Computed values

Compound, Space group, System, measured, Functional, Remark, Result
monoclinic Pd2ZrCeSb2, C2/m, -3% uniaxial strain along [11-20], -, GGA-PBEsol, -, highest Γ-point phonon frequency of the simulation cell 216.3 cm^-1; highest spin magnetic moment among all atomic sites 0.687 μ_B; E(ε) − E(0) 7.501 meV per atom; uniaxial stress (tension positive) -3.684 GPa
NaYO2, P63/mmc, -1% uniaxial strain along [11-20], unstrained NaYO2 (C2/c): volume 13.62 Å³/atom (diffraction), r²SCAN, -, cell volume per atom 13.9 Å^3/atom
cubic ZrSr6O8, Fm-3m, "+4.5% uniaxial strain along [111], other dimensions held", -, r²SCAN, -, calculated VBM–CBM gap 4.02 eV
La2PdZnAs2O2, P-4m2, +0.8% uniaxial strain along [100], -, r²SCAN, -, cell volume per atom 18.8 Å^3/atom
Ti4Zn, I4/mmm, +1.2% biaxial strain in the (100) plane, -, HSEsol, -, calculated VBM–CBM gap 0.00 eV
triclinic GaAlIn2Se4, P1, -, -, PET-MAD-S 1.6 (machine-learned potential), -, cell volume per atom 27.8 Å^3/atom
hexagonal Ga4Se3S, P6_3mc, +1.2% biaxial strain in the (0001) plane, -, r²SCAN+D3(BJ), -, E(ε) − E(0) 2.710 meV per atom; mean in-plane normal stress in the tension-positive convention 1.490 GPa
Zr2CoSi2, Immm, -, -, BEEF-vdW, -, calculated VBM–CBM gap 0.00 eV
monoclinic Nb3SeO8, C2/m, -, -, rVV10, -, cell volume per atom 13.4 Å^3/atom
tetragonal CuCaTeF, P4/nmm, -0.75% biaxial strain in the (001) plane, -, HSE, -, lattice parameter a 4.054 Å; c-axis lattice parameter 9.249 Å; mass density 5.467 g cm⁻³; mean nearest-neighbour distance 2.523 Å; shortest Te nearest-neighbour distance 2.661 Å; maximum distance from Te to its first-shell neighbors 2.661 Å
tetragonal Co2CsP2, I4/mmm, +1.6% uniaxial strain along [001], -, LDA, -, electronic DOS in a window of about ±0.2 eV centered on the Fermi energy 0.505 states/eV per atom
Al2S3, R-3, -, "Al2S3 (α, P61): band gap 4.1 eV (300 K)", HSE, -, calculated Eg^dir 3.390 eV
tetragonal SnSiP2, I-42d, -, -, GGA-PBEsol, -, heat of formation 0.01 eV atom⁻¹
Ga3AlP2Sb2, R3m, -, -, PET-OMat-S (machine-learned potential), -, B0 56 GPa
tetragonal V2Ti2C3, I4/mmm, -, -, PET-OMat-S (machine-learned potential), -, modulus of rigidity (Hill average) 140.7 GPa; Hill Young's modulus EH 351.1 GPa; elastic constant C11 478.2 GPa; elastic constant C12 120.5 GPa; elastic constant C13 106.9 GPa; elastic constant C33 465.7 GPa
Zr2AuAg, Pmm2, -, -, GGA-PBEsol, -, frequency of the lowest Γ-point optical mode (negative values denote imaginary frequencies) 59.51 cm^-1; λ 0.761; electron mean free path at 300 K 2.878 nm
tetragonal Zn6AuPdIr4, I4/mmm, +1% uniaxial strain along [001], -, r²SCAN, -, frequency of the lowest Γ-point optical mode (negative values denote imaginary frequencies) 69.50 cm^-1
monoclinic Ga2Te2BrI, Cm, -, -, r²SCAN, -, directional harmonic mean hole mass ⟨1/mh*⟩⁻¹ 0.458 mₑ
trigonal NbTa2Si3C6, P3m1, -, -, r²SCAN-L, -, electronic DOS in a window of about ±0.4 eV centered on the Fermi energy 0.344 states/eV per atom
Cd2GeSiAs4, I-4, at 6 GPa, -, PET-OMAD-S (machine-learned potential), -, frequency of the lowest Γ-point optical mode (negative values denote imaginary frequencies) 20.31 cm^-1
YNi4Ge, Cmmm, -, -, HSE, -, calculated VBM–CBM gap 0.00 eV
TaRu3, P63/mmc, -, -, r²SCAN, -, lattice parameter a 5.555 Å; c-axis lattice parameter 4.348 Å; mass density 13.84 g cm⁻³; mean nearest-neighbour distance 2.701 Å
HfNi2Si2, I4/mmm, at 15 GPa, -, GGA-PBEsol, -, electronic DOS in a window of about ±0.2 eV centered on the Fermi energy 0.528 states/eV per atom
NbS, P-6m2, -, -, GGA-PBEsol, -, B0 199 GPa
PtIn2, Fm-3m, +1.5% shear strain between [110] and [001], -, HSE, -, calculated VBM–CBM gap 0.00 eV
trigonal Al2InPAs2, P3m1, -, -, r²SCAN, without LO-TO splitting, highest Γ-point phonon frequency 422 cm^-1
low cristobalite (silica), -, "+2% biaxial strain in the (110) plane, other dimensions held", unstrained SiO2 (phase not stated): band gap 8.95 eV, DD-r²SCANH, -, calculated VBM–CBM gap 10.46 eV
tetragonal NiRhAl4, I4/mmm, on the lattice of Mg4RhNi, -, HSE12s, -, electronic DOS in a window of about ±0.2 eV centered on the Fermi energy 0.373 states/eV per atom
tetragonal CoTaGe, P4/nmm, +1.5% uniaxial strain along [001], -, LDA, -, electronic DOS in a window of about ±0.2 eV centered on the Fermi energy 0.459 states/eV per atom
tetragonal Na2Cs2SeTe, P4mm, -, -, r²SCAN, -, direction-averaged lattice contribution to the thermal conductivity at 300 K 0.861 W/(m K); κph(300 K) perpendicular to the c axis 1.013 W/(m K); lattice thermal conductivity parallel to c (300 K) 0.557 W/(m K); lattice thermal conductivity (κxx + κyy + κzz)/3 at 300 K with one isotope per element 0.862 W/(m K)
monoclinic Sn3InLu2O6, C2/m, -1% biaxial strain in the (010) plane, -, HSE, -, cell volume per atom 16.2 Å^3/atom
Au2B, P63/mmc, on the lattice of Pt2B, -, r²SCAN, -, c-axis resistivity–mean free path product 7.696 10⁻¹⁶ Ω m²